Calculations on Hf3Mo2Pd [P4/mmm] with r²SCAN yield a ρ(300 K) of 28.9 uOhm cm.
Calculations on KNa2SbO4 [I-42m] with PET-OMAD-S (machine-learned potential) yield a lowest Γ-point phonon frequency excluding acoustic modes (imaginary reported as negative) of 104.9 cm⁻¹, a mean κ_lat (T = 300 K) of 1.785 W m-1 K-1, a lattice thermal conductivity perpendicular to the c axis at 300 K of 2.064 W m-1 K-1, a lattice thermal conductivity in the c direction at 300 K of 1.225 W m-1 K-1 and a directionally averaged lattice thermal conductivity at 300 K without isotope scattering of 1.786 W m-1 K-1.
Calculations on NbRuCu2 [P4/mmm] with GGA-PBEsol yield a θD from elastic constants of 355.3 K.
With PET-MAD-S 1.6 (machine-learned potential), we obtain for Sn5Se4Te [R-3m] (on the lattice of Pb5Se4Te) (remark: without LO-TO splitting) a top zone-centre optical mode of 155 cm⁻¹.
With r²SCAN, we obtain for In3Ga2AsP4 [Imm2] (remark: without LO-TO splitting) a top zone-centre optical mode of 354 cm⁻¹.
With r2SCAN+rVV10, we obtain for Sn3Ge3Se2Te4 [Cm] (at a pressure of 6 GPa) a longest center-to-vertex distance in the Ge coordination polyhedron of 2.930 Å and a ΔV/V0 of -11.25 %.
Calculations on SrAg2P [I-4m2] with PET-OMat-S (machine-learned potential) yield a ΔHf of -0.42 eV per atom.
With PET-MAD-S 1.6 (machine-learned potential), we obtain for CsCdTlF4 [I4mm] a ΔHf of -2.47 eV per atom.
Calculations on In4Al3P2Sb5 [R3m] with GGA-PBEsol yield a lowest Γ-point phonon frequency excluding acoustic modes (imaginary reported as negative) of 22.93 cm⁻¹.
With DFT-LDA, we obtain for Sc2InTe [R3m] (in the Sc2InSe lattice) an electronic density of states near the Fermi level (within about 0.2 eV) of 0.721 states/eV per atom.
Calculations on MgTiGa2 [P4/mmm] with GGA-PBEsol yield a single-crystal elastic constant C13 of 60.31 GPa, a single-crystal elastic constant C33 of 177.1 GPa, a single-crystal elastic constant C44 of 68.89 GPa, an intraband plasma frequency ωp (isotropic average) of 4.711 eV, a Drude plasma frequency for light polarized in the basal plane of 4.542 eV and a free-carrier plasma energy in the c direction of 5.031 eV.
With GGA-PBEsol, we obtain for TlCdRhF6 [P312] a ΔHf of -1.79 eV per atom.
With PET-MAD-S 1.6 (machine-learned potential), we obtain for ordered Si0.125Ge0.875 [P-4m2] (at a pressure of 4 GPa) (remark: without LO-TO splitting) a top zone-centre optical mode of 409 cm⁻¹.
With vdW-DF-C09, we obtain for NiSnF6 [R-3] (uniaxial strain ε = -2% along [0001]) (remark: doubtful: it relaxed to a cell whose proportions differ from the given one's by over 8%) a lowest Γ-point phonon frequency excluding acoustic modes (imaginary reported as negative) of 146.2 cm⁻¹.
Calculations on BaSr5Mg2Ag4 [I4/mmm] with GGA-PBEsol yield an electronic density of states near the Fermi level (within about 0.4 eV) of 0.778 states/eV per atom, a Voigt–Reuss–Hill shear modulus of 12.91 GPa, an E_Hill of 33.43 GPa, a max. Γ phonon freq. (computed cell) of 163.4 cm⁻¹, a mixing energy relative to Ba3MgAg2 and Sr3MgAg2 in the P4/mmm structure of 1.254 meV per atom and a Hill-averaged Poisson ratio of 0.295.
Calculations on Ir3WO8 [Immm] with GGA-PBEsol yield an electronic density of states near the Fermi level (within about 0.4 eV) of 0.398 states/eV per atom, an electron spin polarization in an energy window around EF of 8.59 %, a Voigt–Reuss–Hill shear modulus of 87.09 GPa, an E_Hill of 237.4 GPa, a max. Γ phonon freq. (computed cell) of 774.9 cm⁻¹ and a maximum local spin moment of 0.327 μ_B.
Calculations on Ca4Co4BCSi2 [C2/m] with PET-OMat-S (machine-learned potential) yield a polycrystalline transverse sound velocity of 2.922 km/s and a θD from elastic constants of 374.8 K.
Calculations on ordered Ta0.5Nb0.5As0.25Sb0.75 [Pmm2] with GGA-PBEsol yield a lowest Γ-point phonon frequency excluding acoustic modes (imaginary reported as negative) of 51.06 cm⁻¹.
With HSE, we obtain for Sc3CoAl3Ge2 [P-62m] ((10-10) in-plane biaxial strain of +1%) an electronic density of states near the Fermi level (within about 0.2 eV) of 0.210 states/eV per atom, a strain energy per atom of 2.537 meV per atom and an avg. in-plane stress (+ = tension) of 2.355 GPa.
Calculations on TlAsTe2 [R3m] with DFT-LDA yield a ΔHf of -0.11 eV per atom.
With MACE-MPA-0 (machine-learned potential), we obtain for PbGeTe4 [I422] (remark: without LO-TO splitting) a top zone-centre optical mode of 143 cm⁻¹.
Calculations on Nb2Ti2CN3 [P2/m] with GGA-PBEsol (remark: without LO-TO splitting) yield a top zone-centre optical mode of 753 cm⁻¹.
Calculations on RuAsTe [P2_1/c] (shear strain of +3.6% between the [100] and [010] directions) with HSE (remark: without LO-TO splitting) yield a top zone-centre optical mode of 318 cm⁻¹.
Calculations on 2H-ScCuO2 [P6_3/mmc] with GGA-PBEsol yield a calculated Eg of 2.33 eV. As measured, ScCuO2 (phase not stated) has an optical gap of 3.3 eV.
With PET-OMAD-S (machine-learned potential), we obtain for IrPt2Al2 [P-3m1] (at a pressure of 10 GPa) a mean atomic volume of 14.3 Å³/atom.
With PET-OMat-S (machine-learned potential), we obtain for RbSbTe2 [R-3m] a single-crystal elastic constant C44 of 15.61 GPa, a Hill-averaged Poisson ratio of 0.267, an aggregate compressional wave velocity VP of 2.922 km/s, a polycrystalline transverse sound velocity of 1.647 km/s and a θD from elastic constants of 161.7 K.
Calculations on CaPbF6 (calcium hexafluoroplumbate(IV)) [Fm-3m] (at a pressure of 8 GPa) with HSE yield a calculated Eg (direct) of 6.672 eV.
Calculations on GaAl2P3 [P63mc] with GGA-PBEsol yield a mean atomic volume of 20.4 Å³/atom.
Calculations on BaPdO3 [P63mc] with evGW@r2SCAN yield a calculated Eg of 3.93 eV.
Calculations on EuCuSF [P4/nmm] with HSE yield a mean atomic volume of 16.9 Å³/atom. Experimentally, it has a volume of 16.85 Å³/atom (diffraction).
Calculations on ordered GaAs0.8Sb0.2 [R3m] with DFT-LDA yield a mean atomic volume of 23.2 Å³/atom.
With vdW-DF3-opt1, we obtain for GeAs2S2Te2 [R3m] (remark: without LO-TO splitting) a top zone-centre optical mode of 264 cm⁻¹.